Al$_6$CoCu$_2$Rh(11$\bar{2}$0) slab (P3m1, #156), 4.1 Å thick film
functional: DFT (PBEsol)
computed band gap: 0.00 eV

orthorhombic CuGeO$_3$ (Pmma, #51), magnesium substituting for germanium, substitution level 1/6
functional: r²SCAN+rVV10
remark: not the ground state
computed widest gap near the Fermi level: 0.434 eV
computed gap between filled and empty levels: 0.116 eV
lab value: undoped CuGeO3 (orthorhombic chain germanate, Pmma): band gap = 3.5 eV (optical absorption)

Al$_3$GaP$_2$Sb$_2$ (Cm, #8), germanium substituting for antimony (site 2 of 2), substitution level 1/12
functional: MGGAC
computed widest gap near the Fermi level: 1.260 eV
computed gap between filled and empty levels: 0.000 eV

BaF$_8$Fe$_2$ (C2, #5)
functional: DD-r²SCANH
computed widest gap near the Fermi level: 7.563 eV
computed gap between filled and empty levels: 7.563 eV
largest spin moment on one atom: 4.310 μB

AgAlSe2 (R-3m), (10-10) surface, 6.4 Å film
functional: HSE12
remark: doubtful: it includes the strain energy of another functional's geometry
surface energy: 0.22 J/m²

LiC$_2$HO$_2$ (P$\bar{1}$, #2), sulfur substituting for oxygen (site 2 of 2), substitution level 1/16
functional: SevenNet-l3i5 (machine-learned potential)
substitution energy: 2.91 eV

GaGe$_2$V$_5$ (I4/mcm, #140)
functional: SOGGA
remark: doubtful: it includes the strain energy of another functional's geometry
formation energy: -0.43 eV per atom

La2PdZn4Ga3 (P-4m2), neutral Pd-on-Zn antisite (site 3 of 3), 30-atom cell
functional: hybrid DFT (HSE06)
density of states within about 0.4 eV of the Fermi level: 0.356 states/eV per atom